DFT results

InAlNSb in Pmc21 | MS2 (remark: doubtful: it includes the strain energy of another functional's geometry) | E_form -0.20 eV/atom
1T-PdSe2, initial structure: 1T (octahedral) | r2SCAN+D3(BJ) | cell volume per atom 19.7 Å³/atom; vs experiment: PdSe2 (Pbca): volume = 21.20 Å³/atom (diffraction)
NbCo3 in No. 139, at p = 1.5 GPa | PBEsol | mean density of states in a window of roughly ±0.2 eV centred on EF 1.125 states/eV per atom | average band velocity magnitude at EF 2.413 10⁵ m/s | spin polarization near EF -24.56 % | largest single-site spin moment (m_max) 0.849 Bohr magnetons | spin-orbit-induced magnetic anisotropy energy (positive for an easy axis) 0.037 meV atom⁻¹ | magneto-crystalline anisotropy energy (MAE) per volume (positive values favour an easy axis) 0.506 MJ/m³
Heusler ZrRu2Sn | PET-OMat-S (machine-learned potential) | polycrystalline longitudinal sound velocity 5.656 km s⁻¹ | transverse wave speed cT in a polycrystalline solid 3.171 km s⁻¹ | Debye temperature from elastic wave velocities 409.3 K
V2Pt2Se7Te in No. 156, FM state | r2SCAN+D3(BJ) | E_form -0.56 eV/atom
FeCo2Ni9 in No. 123, at p = 4 GPa | EAM (force field) | K0 191 GPa
RhSbS in Pmn21 | MS-PBEl (remark: doubtful: the gap is so narrow that the bands may be crossed or inverted) | computed band gap 0.11 eV
tetragonal CaTiO3 in No. 140 | HSE06 (remark: doubtful) | me* 0.77 mₑ